First-principles data

monoclinic Ru2Pt2GeSi3 in Pm, (001) in-plane biaxial strain of +1.5% by PBE → calculated E_gap 0.00 eV
cubic SnZrBa2O6 in Fm-3m by HSE06@PBE → calculated E_gap 6.01 eV; vs lab value: BaZr0.5Sn0.5O3 (alloy, Pm-3m): band gap 4.2 eV (UV-vis diffuse reflectance at room temperature)
tetragonal TiZrPb2O6 in P4mm, under uniaxial strain of -3% in the [001] direction, other dimensions fixed by PBE → calculated E_gap 2.44 eV
trigonal BaCl2 in P-3m1 by HSE06 → calculated E_gap 6.26 eV